LaPtInO6 (P312) / OFR2 / cell volume per atom: 14.1 A^3/atom
BaTaCoO6 (P312), spins parallel / optB86b-vdW (remark: doubtful: the cell isn't fully relaxed) / cell volume per atom: 14.5 A^3/atom
MgRuNi2C (P4/mmm) / DFT-r2SCAN / cell volume per atom: 11.5 A^3/atom
Fe2Se3O12 (P21/c) / LDA+U (remark: not the ground state) / cell volume per atom: 12.8 A^3/atom
CrFe3Se4 (P-43m) / DFT-r2SCAN (remark: doubtful) / cell volume per atom: 23.1 A^3/atom
InSiO3 (P-31m), -3% uniaxial strain parallel to [1-100] / PET-OMAD-S (machine-learned potential) / cell volume per atom: 13.4 A^3/atom
MgPbSe2 (I-42d) / r2SCANh / cell volume per atom: 32.1 A^3/atom
Mg5ZnSe3Te3 (P3m1), +1.5% biaxial strain in the (11-20) plane / PET-MAD-S 1.6 (machine-learned potential) / cell volume per atom: 29.6 A^3/atom
Y4Rh2Co2BC (I4/mmm) / DFT-HSE06 (remark: doubtful) / cell volume per atom: 18.0 A^3/atom
Ti4CoNi8Al3 (P4/mmm), pressure: 8 GPa / DFT-PBEsol / cell volume per atom: 11.7 A^3/atom
PtS (P42/mmc) / SOGGA / cell volume per atom: 18.1 A^3/atom [measured: volume = 18.36 Å³/atom (diffraction)]
In4Pd6SnPb (C2/m), ε_biax = -0.5% in the (100) plane / DFT-PBEsol / cell volume per atom: 17.7 A^3/atom
Hf2MoPt (P4/mmm) / optB88-vdW / cell volume per atom: 18.2 A^3/atom
NbIr (P2/m) / SCAN / cell volume per atom: 15.5 A^3/atom [measured: NbIr (P4/mmm): volume = 15.65 Å³/atom (diffraction)]
Hg5CdS3Se3 (P3m1) / DFT-PBEsol / cell volume per atom: 27.1 A^3/atom
LuInOSe2 (P4/nmm) / DFT-PBEsol / cell volume per atom: 20.3 A^3/atom
3R-TaSe2, pressure: 2 GPa / HSE06+D3(BJ) / cell volume per atom: 19.8 A^3/atom [measured: TaSe2 (P63/mmc) at ambient pressure: volume = 21.67 Å³/atom (diffraction)]
CaAl2SnO6 (P-3m1) / vdW-DF3-opt2 / cell volume per atom: 11.5 A^3/atom
AgAu4PdSn2 (Pm), ordered, space group Pm, 56% unlike pairs / SevenNet-l3i5 (machine-learned potential) / cell volume per atom: 19.4 A^3/atom
CaCo2O3 (Cmmm) / DFT-r2SCAN / cell volume per atom: 11.8 A^3/atom
BiIn2FeO6 (R3) / r2SCANh (remark: not the ground state) / cell volume per atom: 12.8 A^3/atom
CrMoO6 (P4/mmm), pressure: 5 GPa / MACE-MPA-0 (machine-learned potential) / cell volume per atom: 13.2 A^3/atom
MgP2O6 (C2/m) / DFT-r2SCAN / cell volume per atom: 11.3 A^3/atom
Ti2Ir5Mn (Amm2) / DFT-PBEsol / cell volume per atom: 14.0 A^3/atom
LaScP2 (R-3m) / OFR2 / cell volume per atom: 22.5 A^3/atom
WAlO4 (Cmmm), ε_biax = +1.5% in the (001) plane / DFT-HSE06 / cell volume per atom: 10.1 A^3/atom [measured: unstrained WAlO4 (C2/m): volume = 9.78 Å³/atom (diffraction)]
Mo2Al3 (I4/mmm), ε_biax = -1.2% in the (001) plane / PET-MAD-S 1.6 (machine-learned potential) / cell volume per atom: 15.1 A^3/atom
ordered W0.75Mo0.25O3 (I4mm), pressure: 12 GPa / DFT-r2SCAN / cell volume per atom: 13.2 A^3/atom
W2MoCo3 (Pmm2), at 3 GPa / PET-OMAD-S (machine-learned potential) / cell volume per atom: 12.7 A^3/atom
NbAu6Ag (C2/m), -3.6% uniaxial strain along [001] / DFT-r2SCAN / cell volume per atom: 17.4 A^3/atom
LiScNiSi (F-43m) / DFT (LDA) / cell volume per atom: 12.5 A^3/atom
TiSe2 (P63mc), at 2 GPa / rev-vdW-DF2 / cell volume per atom: 20.8 A^3/atom [measured: TiSe2 (P-3m1) at ambient pressure: volume = 21.80 Å³/atom (diffraction)]